Simulation summary

crystal & space group & case & experimental value & functional & remark & average volume per atom [A^3/atom] \\
\hline
Ta$_{3}$Ru & Immm & - & - & PET-OMAD-S (machine-learned potential) & - & 16.5 \\
Nb$_{2}$Ir$_{3}$Pt$_{3}$ & Fmmm & - & - & HISS & - & 14.9 \\
Ba$_{2}$Nb$_{2}$O$_{7}$ & C2/m & - & - & AM05 & - & 20.3 \\
BaLa$_{2}$SnO$_{6}$ & R3 & - & - & GGA-PBEsol & - & 16.6 \\
rock salt BaO & Fm$\bar{3}$m & - & - & r²SCAN & - & 21.3 \\
Sr$_{2}$HfO$_{4}$ & Pbam & (001) biaxial strain, ε = +1.5% & - & GGA-PBEsol & - & 14.9 \\
Ag$_{2}$Se & Pnma & - & Ag2Se (P212121): volume = 19.80 Å³/atom (diffraction) & PET-OMAD-S (machine-learned potential) & - & 19.4 \\
Ba$_{2}$CoO$_{3}$ & Immm & - & - & HISS & doubtful & 16.6 \\
Pd$_{3}$Ag & I4/mmm & - & - & HSE06 & - & 15.6 \\
Sn$_{3}$GeO$_{8}$ & P$\bar{4}$m2 & (110) biaxial strain, ε = +2% & - & PET-OMat-S+D3(BJ) (machine-learned potential) & - & 13.4 \\
NbReMo$_{2}$Se$_{8}$ & Pmm2 & - & - & rVV10 & - & 21.4 \\
NaCaBi & F$\bar{4}$3m & - & - & MS0 & - & 35.4 \\